PBE+D3(BJ) predicts that rhombohedral Ta2Mo2O11 (R-3m, No. 166) (4 GPa) has a volumetric strain of -9.851 %.
PBE0@PBE predicts that In3GaP4 (P-43m) (-3% uniaxial strain along [111], other dimensions held) has a calculated smallest valence-to-conduction band gap at the same k-point of 2.343 eV. Measurements on In0.75Ga0.25P (P63mc) find a band gap of 1.6 eV (nanostructure, 10 K, photoluminescence assigned to band-to-band emission).
GGA-PBEsol predicts that orthorhombic Na6Cl5I (Cmmm, No. 65) has a formation energy of -1.7 eV per atom.
vdW-DF-cx predicts that germanium disulfide-II has a polycrystalline shear modulus in the Voigt-Reuss-Hill approximation of 17.60 GPa, a modulus of elasticity (Hill average) of 43.02 GPa, a C11 of 44.86 GPa, a C12 of 2.77 GPa and a C13 of 28.66 GPa. When GeS2 (amorphous) is measured, the shear modulus is 6.06 GPa (glass, listed for glass transition range) and the Young's modulus is 20 GPa.
DFT-LDA gives trigonal Ge2SbScTe5 (P3m1, No. 156) a CBM effective mass of 0.43 m0.
CHGNet 0.3.0 (machine-learned potential) gives tetragonal TiMo5 (P4/mmm, No. 123) ([100] axis strained uniaxially by +2%) a mean atomic volume of 16 Å3/atom.
GGA-PBEsol gives YSc2N3 (Cmcm) a calculated band gap E_g of 0.0 eV.
AM05 predicts that NiAs-type titanium monoantimonide (P63/mmc, No. 194) ([0001] axis strained uniaxially by +1%) has a density of states N(E) averaged over approximately E_F ± 0.2 eV of 0.914 states/eV per atom and an average v_F of 2.553 10⁵ m/s.
SevenNet-l3i5 (machine-learned potential) predicts that ZrTaCN (P4/mmm) (-0.8% uniaxial strain along [001]) has an energy difference ΔE with respect to the unstrained lattice of 1.090 meV per atom and a σ_uniaxial (tensile > 0) of -3.764 GPa.
GGA-PBE predicts that BaSrHfTiO6 (Pmm2) has a formation energy of -3.3 eV per atom.
GGA-PBEsol predicts that orthorhombic Hg2CdSTe2 (Imm2, No. 44) (remark: without LO-TO splitting) has a highest-frequency Γ mode without LO–TO splitting of 236 cm-1.
PBE+rVV10L gives Ba2InNbO6 (P4/mmm) (+3% biaxial strain in the (001) plane, other dimensions held) a calculated smallest valence-to-conduction band gap at the same k-point of 1.405 eV.
PET-MAD-S 1.6 (machine-learned potential) predicts that trigonal HfNbP2 (P-3m1, No. 164) (P-3m1 chemical order, 25% hetero-pairs) has a formation energy of -1.2 eV per atom.
DFT-LDA gives CdBe2N2 (P-3m1) (remark: doubtful: it includes the strain energy of another functional's geometry) a formation energy of -0.7 eV per atom.
MS2 predicts that orthorhombic lithium niobate (LiNbO3) (Pnma, No. 62) (remark: doubtful: it includes the strain energy of another functional's geometry) has a formation energy of -2.5 eV per atom. In the lab, LiNbO3 (R3c) shows a formation enthalpy of -1338 kJ/mol.
GGA-PBEsol gives tetragonal HfMoO4 (P4/mmm, No. 123) (remark: not the ground state) a mean atomic volume of 10 Å3/atom.
GGA-PBE gives orthorhombic Au6SnSb (Pmm2, No. 25) a density of states N(E) averaged over approximately E_F ± 0.2 eV of 0.324 states/eV per atom.
HSE06@PBE gives β-indium monoselenide (P63/mmc, No. 194) ((0001) in-plane biaxial strain of +0.8%) a calculated band gap E_g of 0.8 eV. As measured, unstrained InSe (P63/mmc) has a band gap of 1.34 eV (12 K, photoluminescence).
GGA-PBEsol gives monoclinic Mg2SiMoO7 (Cm, No. 8) a formation energy of -2.6 eV per atom.
PBE+D3 predicts that tetragonal BaZnAsF (P4/nmm, No. 129) (remark: doubtful: the gap is so narrow that the bands may be inverted) has a CBM effective mass of 0.21 m0.
HSE06 hybrid DFT gives trigonal In2SSe2 (P-3m1, No. 164) (+2% (0001) biaxial strain, out-of-plane dimension fixed) a calculated smallest valence-to-conduction band gap at the same k-point of 1.245 eV.
LAK predicts that tetragonal SnSiTe (P4/nmm, No. 129) ((001) in-plane biaxial strain of +2.4%) has a density of states N(E) averaged over approximately E_F ± 0.2 eV of 0.368 states/eV per atom.
GGA-PBEsol gives tetragonal ruthenium(IV) oxide (RuO2) (P42/mnm, No. 136) ([001] axis strained uniaxially by -0.5%) an average lateral strain of 0.190 %.
GGA-PBEsol predicts that Hf2Zr3Ti3N8 (P2/m) (-4.5% biaxial strain in the (001) plane, other dimensions held) has a density of states N(E) averaged over approximately E_F ± 0.4 eV of 0.307 states/eV per atom, an energy difference ΔE with respect to the unstrained lattice of 116.4 meV per atom and an avg. in-plane stress (+ = tension) of -43.49 GPa.
GGA-PBEsol gives trigonal ordered Cd0.5Zn0.5Se (P3m1, No. 156) (remark: without LO-TO splitting) a highest-frequency Γ mode without LO–TO splitting of 209 cm-1.
r2SCAN meta-GGA gives orthorhombic NbMo2Al6 (C222, No. 21) a density of 5.258 g/cm3, an average distance from each atom to its closest neighbor of 2.646 angstrom, an a-axis length of 4.879 angstrom, a b lattice parameter of 8.442 angstrom, a c of 6.850 angstrom and an average nearest-neighbor distance at the 10-coordinate Mo site of 2.749 angstrom.
MACE-MPA-0+D3(BJ) (machine-learned potential) predicts that cuprite copper(I) oxide (remark: without LO-TO splitting) has a highest-frequency Γ mode without LO–TO splitting of 632 cm-1. Measurements on it find a highest zone-centre phonon of 605 cm⁻¹ (cuprite, single crystal, infrared reflectance with Kramers-Kronig transformation).
DFT-LDA predicts that hexagonal ordered Cd0.5Zn0.5S0.5Se0.5 (P-6m2, No. 187) (remark: doubtful: it includes the strain energy of another functional's geometry) has a formation energy of -0.4 eV per atom.
r2SCAN meta-GGA predicts that rhombohedral InAlO3 (R3m, No. 160) has a mean atomic volume of 11 Å3/atom.
PBE0 gives PbCd5S2Se4 (Cm) (+1.5% uniaxial strain along [010], other dimensions held) a calculated band gap E_g of 2.1 eV.
LAK predicts that Cu (Fm-3m) has a C44 of 96.30 GPa, a Poisson's ratio (Voigt–Reuss–Hill average) of 0.333, a longitudinal wave velocity of the polycrystalline aggregate of 4.967 km s⁻¹, a transverse sound velocity v_t of the polycrystalline aggregate of 2.488 km s⁻¹ and an elastic-constant Debye temperature T_D of 361.3 K. Measurements on it find a C44 of 75.4 GPa (cubic, single crystal, 298 K), a Poisson's ratio of 0.33 (polycrystal, cast), a longitudinal speed of sound of 4.7 km/s (polycrystal, 293 K), a transverse speed of sound of 2.3 km/s (rolled) and a Debye temperature of 343 K (compiled low-temperature limit).
GGA-PBE gives monoclinic ordered Ge0.5Si0.5O2 (C2, No. 5) an a-axis length of 5.045 angstrom, a b lattice parameter of 8.994 angstrom, a c of 8.531 angstrom, a density of 2.827 g/cm3, an average distance from each atom to its closest neighbor of 1.657 angstrom and a β (conventional cell) of 91.33 deg.